Simulation summary

Crystal & Space group & System & lab value & Functional & Remark & Result \\
\hline
BiSbSe$_2$Te & - & freestanding sheet, double layer, interlayer rotation 180°, Se at the Sb top site & - & PBE0@PBE & - & ionization energy 5.7 eV \\
SnPbGe2P2As2 & Cm & 1 + 1 superlattice & - & PBEsol & - & density 6.656 g/cm³; mean distance to the nearest neighbour 2.556 Å; lattice constant a 7.030 Å; lattice constant b 3.748 Å; lattice constant c 12.99 Å; β of the conventional cell 95.10 ° \\
LiMg intermetallic & P$\bar{3}$m1 & superlattice, 4/4 stacking & - & PBEsol & doubtful & volume 21 Å³/atom \\
ZrSnS2Se2 & P3m1 & - & - & HSE06@PBE & - & theoretical band gap 1.3 eV \\
hafnium nitride (HfN) & P6$_3$/mmc & - & HfN (Fm-3m): band gap 0 eV (a metal, no gap) & PBEsol & - & theoretical band gap 0.0 eV \\
BiS$_4$SbSn & - & freestanding sheet & - & rev-vdW-DF2 & - & energy of formation -0.4 eV/atom \\
Ge$_4$PbSi$_2$Sn & P3m1 & superlattice, 1/1 stacking & - & GFN1-xTB (tight binding) & - & shear modulus (Hill average) 15.25 GPa; Young's modulus (Hill average) 42.18 GPa; elastic constant C11 74.26 GPa; elastic constant C12 54.84 GPa; elastic constant C13 44.01 GPa; elastic constant C33 107.0 GPa \\
indium gallium sulfide InGaS$_2$ & - & freestanding sheet, double layer, interlayer rotation 180°, S at the Ga top site & - & HSE06+D3(BJ) & doubtful & ionization energy 6.2 eV \\
AsGa$_2$N & P3m1 & - & - & LAK & - & volume 17 Å³/atom \\
Al$_2$As$_3$GaInSb & P1 & superlattice, 1/1 stacking & - & PBEsol & - & mean distance from In to its 4 nearest neighbours 2.665 Å \\
BiSbTe$_3$ & - & freestanding sheet & - & PBE+D3(BJ) & - & lattice constant a 4.293 Å; mean distance to the nearest neighbour 3.051 Å; height between the outermost atoms 7.499 Å \\
CuPt intermetallic & P4/mmm & superlattice, 1/1 stacking & - & PBEsol & - & theoretical band gap 0.0 eV \\
Bi$_2$SSe$_2$ & - & freestanding sheet, double layer, interlayer rotation 180°, Se at the Bi top site & - & PBEsol+D3(BJ) & - & ionization energy 5.5 eV \\
Cu$_2$OSe & C2 & - & - & PBEsol & - & lattice constant a 4.537 Å; lattice constant b 4.472 Å; lattice constant c 5.814 Å; density 6.269 g/cm³; mean distance to the nearest neighbour 2.063 Å; β of the conventional cell 94.13 ° \\
SSe$_3$Sn$_4$ & Pm & - & - & LDA & - & hole mass (harmonic mean over directions) 0.433 m_e \\
HfSeTe & - & sheet, two layers, turned 180°, Te over Hf & - & PBE+D3(BJ) & doubtful & work function 4.8 eV \\